DFT results

1T-VTe2, uniaxially strained by -0.5% along [0001] by rev-vdW-DF2 -> DOS within ~0.2 eV of EF 0.744 states/eV per atom, average vF 2.849 10⁵ m/s, spin polarisation near the Fermi level 7.56 %, maximum site-projected spin moment 0.793 μB, local orbital moment on the most magnetic species -0.010 μB, E(ε) − E(0) 0.046 meV/atom
HfCrAl6 (space group No. 123) by DFT-r2SCAN -> net magnetic moment μ 0.31 Bohr magnetons per atom
FeCoZn (space group No. 194), in the FeCoSi lattice by DFT-r2SCAN -> DOS within ~0.2 eV of EF 0.736 states/eV per atom, spin polarisation near the Fermi level -52.78 %, maximum site-projected spin moment 2.753 μB
Sr2NiTeO6 (space group No. 71), spin-parallel state by DFT-PBEsol -> maximum site-projected spin moment 1.460 μB
monoclinic WO3 (space group No. 14), +4.5% shear deformation between [010] and [001] by DFT-HSE06 -> average nearest-neighbor distance 1.778 Å, shortest center-to-vertex distance in the O coordination polyhedron 1.761 Å, maximum first-shell O–neighbour separation r_max 1.973 Å
Ba2ZrO2Se2 (space group No. 139) by DFT-HSE06 -> elastic stiffness c33 84.79 GPa, elastic stiffness c44 25.30 GPa, Poisson's ratio (Voigt–Reuss–Hill average) 0.242, speed of sound (longitudinal, polycrystalline) 4.555 km s⁻¹, speed of sound (shear waves, polycrystal) 2.658 km s⁻¹, Debye temperature from elastic wave velocities 311.4 K
ZnCd5S2Te4 (space group P3m1) by TASK -> electron effective mass 0.19 m_0
Pt7Ge2Si2 (space group No. 156), in the Ir7Ge2Si2 lattice by DFT-r2SCAN -> DOS within ~0.4 eV of EF 0.311 states/eV per atom
USi3 (space group No. 221) by DFT-PBEsol -> atomic volume 15.8 A^3/atom; vs observed: volume 16.44 Å³/atom (diffraction)
LaMn2GeSi (space group No. 107), NSP calculation by mBEEF (remark: doubtful: it includes the strain energy of another functional's geometry) -> ΔE vs. FM start 679.1 meV per Mn atom
Pd4Ge (space group No. 2) by PET-OMat-S (machine-learned potential) -> bulk elastic modulus 148 GPa
ZrTiTe4 (space group No. 10), +2.4% biaxial (100) strain at constant perpendicular cell length by mBEEF (remark: doubtful: the average over energy may be far from the value at the Fermi level itself, and can even change the other way) -> DOS within ~0.2 eV of EF 0.309 states/eV per atom